formula; symmetry; system; method; remark; result; expt.
AuGeAs2; C2/m, #12; under 10 GPa; r²SCAN; -; "a 11.04 Å; unit-cell edge length b 3.581 Å; length of lattice vector c 3.902 Å; crystal density 9.614 g cm⁻³; mean nearest-neighbour (NN) spacing 2.509 Å; shortest Ge–X distance (X in the first shell) 2.648 Å"; -
ScAlN2; P4/nmm, #129; -; GGA-PBEsol; -; "stiffness matrix element C44 197.9 GPa; Poisson's ratio νH in the Hill approximation 0.193; vL (polycrystal) 10.40 km/s; shear sound speed (polycrystalline) 6.417 km/s; Debye temperature ΘD from the average sound velocity 981.5 K"; -
Rb2TeS2; Cmc21; +3% biaxial strain in the (001) plane, other dimensions held; r²SCAN; -; "E(ε) − E(0) 7.637 meV per atom; mean in-plane stress σ∥ (positive = tensile) 1.140 GPa"; -
ZnCdGa4O8; F-43m, #216; -; BLYP; -; theoretical band-gap energy 2.1 eV; -
BaHfP2O8; P-3m1, #164; -; LDA+U; -; theoretical band-gap energy 4.3 eV; -
InGeSbI6; P312; -; r²SCAN; -; "crystal density 4.593 g cm⁻³; mean nearest-neighbour (NN) spacing 3.065 Å; a 7.671 Å; length of lattice vector c 7.595 Å; avg. NN distance at the In site (6 neighbors) 3.426 Å"; -
CrIr2; C2/m; -; HSE06; -; "D(E) averaged from about 0.4 eV below to about 0.4 eV above EF 0.668 states/eV per atom; maximum zone-centre vibrational frequency of the computational cell 251.8 cm-1; max. atomic spin moment ms 3.118 μB"; -
Sc2CaSnO6; R3; -; GGA-PBEsol; without LO-TO splitting; highest phonon wavenumber at q = 0 (without LO–TO splitting) 646 cm-1; -
LaZrCo2Ge2; P-3m1, #164; -; optPBE-vdW; -; V/N 19 A^3/atom; -
GaAl3N4; Amm2, #38; -; evGW0@PBEsol; -; theoretical lowest direct bandgap 4.736 eV; Al0.75Ga0.25N (alloy, wurtzite, P63mc): band gap 5.25 eV (film, 300 K, deep-UV photoluminescence)
SnGeO2; P4mm, #99; biaxial ε∥ = -3%, (001) plane; LDA; -; V/N 14 A^3/atom; -
LaBiRuAlO6; R3, #146; under 3 GPa; BEEF-vdW; -; "D(E) averaged from about 0.2 eV below to about 0.2 eV above EF 0.461 states/eV per atom; spin polarization near the Fermi level -95.26 %; max. atomic spin moment ms 0.733 μB"; -
BaCuSnGe2; I4mm, #107; -; LAK; doubtful: it includes the strain energy of another functional's geometry; formation energy referenced to the I4mm phases of BaCuSn3 and BaCuGe3 21.48 meV per atom; -
LiTiZnGa; Pmmm, #47; -; GGA-PBEsol; -; formation energy from the elements -0.3 eV per atom; -
Y2Pt2Te; P-6m2, #187; -; LDA; -; D(E) averaged from about 0.2 eV below to about 0.2 eV above EF 1.224 states/eV per atom; -
La4Ga4SeS; C2/m, #12; -; r²SCAN+rVV10; -; D(E) averaged from about 0.2 eV below to about 0.2 eV above EF 0.324 states/eV per atom; -